Calculated properties

Compound, Symmetry, Case, Theory, Remark, Result, measured
ZrGeO4, I41/a, "Cu substituting for Ge, 1 in 4", DFT (PBEsol), -, net spin moment of the cell 1 μB; largest spin moment on one atom 0.352 μB, -
(100)-oriented CuHf2In surface, No. 139, 4.4 Å thick layer, r2SCAN meta-GGA, -, mean distance to the nearest neighbour 2.765 Å; distance between the film's outermost nuclei 2.789 Å; shortest distance between two atoms 2.667 Å, -
ordered Hf0.5Zr0.5O2, No. 31, -, HSE06 hybrid DFT, -, onset of strong absorption (10 per μm) 6.108 eV; reflectance at 589 nm 15.31 %; refractive index at 589 nm 2.286; extinction coefficient at 589 nm 0.000; refractive index at 193 nm 3.135; extinction coefficient at 193 nm 0.304, -
(100)-oriented BaGa2Si2 surface, No. 63, 8.5 Å thick layer, r2SCAN+SOC, -, work function 3.3 eV, -
pyrite-type GeN2, -, "Mg-for-Ge substitution (Mg_Ge), 25% Mg doping", r2SCAN meta-GGA, "doubtful: the moment doesn't fit the electron count, so bands are partly filled on this k-mesh", net spin moment of the cell 1.483 μB; largest spin moment on one atom 0.173 μB, -
Ba3NbO9Sn2, No. 164, -, DFT (PBEsol), -, density of states within about 0.4 eV of the Fermi level 0.201 states/eV per atom, -
FePd3Cu, Cmcm, "(001) surface, 7.7 Å film", HSE06 hybrid DFT, -, work function 4.7 eV, -
Sr2NiCu3Si2, P3m1, "(11-20) surface, 8.1 Å film", WC, -, work function 2.9 eV, -
HfSi2Ta2Zr, -, "(100) slab, ~8 Å thick, outermost Ta replaced by Ti", HSE06 hybrid DFT, -, computed band gap 0.0 eV, -
Co6Mn5Si, No. 71, -, MACE-MPA-0 (machine-learned potential), -, shear modulus (Hill average) 102.4 GPa; Young's modulus (Hill average) 257.2 GPa; Poisson's ratio (Hill average) 0.256; longitudinal speed of sound in a polycrystal 6.311 km/s; transverse speed of sound in a polycrystal 3.617 km/s; elastic Debye temperature 528.5 K, -
alpha-PbO2-type germanium(IV) oxide, -, -, MACE-MPA-0 (machine-learned potential), -, formation energy -1.7 eV per atom, "GeO2 (P3121): formation enthalpy = -550 kJ/mol, or -1.9 eV/atom (298 K, thermochemical tables)"
Mo2N, Pmmn, "neutral Mo vacancy (14-fold site), 24-atom cell", PBEsol+DMFT, -, largest lasting moment of a d shell in the paramagnet 0.140 μB; largest instantaneous moment of a d shell 1.756 μB, -
Li3Na2O5Sb, No. 8, -, DFT (PBEsol), doubtful, hole mass (harmonic mean over directions) 3.302 m_e, -
rhombohedral AlBiO3, -, "Sc-for-Bi substitution (Sc_Bi), 1 in every 8 substituted", r2SCAN meta-GGA, -, computed widest gap near the Fermi level 3.598 eV; computed gap between filled and empty levels 3.598 eV, -
ClSbSe, No. 166, "Ge-for-Sb substitution (Ge_Sb), 1 in every 8 substituted", HSE06+D3(BJ), -, computed widest gap near the Fermi level 0.417 eV; computed gap between filled and empty levels 0.223 eV; net spin moment of the cell 1 μB; largest spin moment on one atom 0.206 μB, -
(10-10)-oriented F2HLi surface, No. 166, 4.3 Å thick layer, PBEsol+D3(BJ), -, electron affinity 2.1 eV, -
AgAl4Cu3La2, No. 115, "neutral Cu-on-Al antisite defect (Cu_Al) (site 3 of 3), supercell of 30 atoms", WC, -, density of states within about 0.4 eV of the Fermi level 0.647 states/eV per atom, -
InSSeZr, No. 160, -, PET-OMat-S (machine-learned potential), -, bulk modulus 30 GPa, -
ordered CdS0.25Te0.75, No. 38, "As-for-Te substitution (As_Te) (site 2 of 2), 1 in every 12 substituted", DFT (PBEsol), -, substitution energy 1.4 eV, -
HfO8RuW2, No. 35, -, OFR2, -, computed band gap 0.0 eV, -
LaVO4 (lanthanum orthovanadate), No. 14, "Nb-for-vanadium substitution (Nb_V), 1 in every 4 substituted", GAM, -, computed widest gap near the Fermi level 3.049 eV; computed gap between filled and empty levels 3.049 eV, "undoped LaVO4 (monoclinic monazite, P21/c): band gap = 3.5 eV (powder)"
KNaLaNbO5, P4/nmm, "Sn substituting for Nb, 1 in 4", r2SCAN meta-GGA, -, net spin moment of the cell 1 μB; largest spin moment on one atom 0.112 μB, -
AlZn4, No. 12, -, HSE06 hybrid DFT, -, density of states within about 0.4 eV of the Fermi level 0.259 states/eV per atom, -
(110)-oriented Au4NiZn3 surface, No. 123, 6.6 Å thick layer, r2SCAN meta-GGA, -, work function 4.8 eV, -